{"compound": "Ti2Pd2Au", "space_group": "Cmcm", "method": "r²SCAN", "volume per atom [Å^3/atom]": 15.9}
{"compound": "orthorhombic Al5 Cu1 La1 Ni1", "space_group": "Imm2", "method": "r²SCAN", "volume per atom [Å^3/atom]": 17.2}
{"compound": "tetragonal Bi1 O4 Pu1", "space_group": "I4_1/amd", "method": "r2SCAN+U", "volume per atom [Å^3/atom]": 13.3}
{"compound": "SrZrN2", "space_group": "I-42d", "method": "r²SCAN", "volume per atom [Å^3/atom]": 17.8}
{"compound": "Mg2Rh2B", "space_group": "Cmmm", "method": "r²SCAN", "volume per atom [Å^3/atom]": 14.2}
{"compound": "triclinic Sn2H3CPO3Cl2", "space_group": "P-1", "method": "r2SCAN+rVV10", "volume per atom [Å^3/atom]": 15.9, "lab value": "volume = 16.33 Å³/atom (293 K, diffraction)"}
{"compound": "RbMnAsCl6", "space_group": "P312", "method": "r2SCAN+U+rVV10", "volume per atom [Å^3/atom]": 29.4}
{"compound": "CoAu2Sn6", "space_group": "P21/c", "method": "r²SCAN", "volume per atom [Å^3/atom]": 22.7}
{"compound": "tetragonal Ga5 Rh1 Sc2", "space_group": "I4/mmm", "method": "r²SCAN", "volume per atom [Å^3/atom]": 16.3}
{"compound": "hexagonal Gd5 Sn3", "space_group": "P6_3/mcm", "method": "r²SCAN", "volume per atom [Å^3/atom]": 29.7}
{"compound": "δ-germanium disulfide", "space_group": "I4_1/acd", "method": "r2SCAN+rVV10", "volume per atom [Å^3/atom]": 23.9, "lab value": "GeS2 (I-42d): volume = 22.88 Å³/atom (diffraction)"}
{"compound": "tetragonal Ir1 Rh3 Y4", "space_group": "P4/mmm", "method": "r²SCAN", "volume per atom [Å^3/atom]": 19.9}
{"compound": "tetragonal Ga9 Hf2 Sc1", "space_group": "P4/mmm", "method": "r²SCAN", "volume per atom [Å^3/atom]": 16.8}
{"compound": "RbZr2(AsO4)3", "space_group": "R-3c", "method": "r²SCAN", "volume per atom [Å^3/atom]": 16.5}
{"compound": "monoclinic Ba2 Cd1 O6 Pu1", "space_group": "P2_1/c", "method": "r2SCAN+U", "volume per atom [Å^3/atom]": 15.8}
{"compound": "monoclinic Cu2 O10 P2 Pu1", "space_group": "C2/m", "method": "r²SCAN", "volume per atom [Å^3/atom]": 13.1}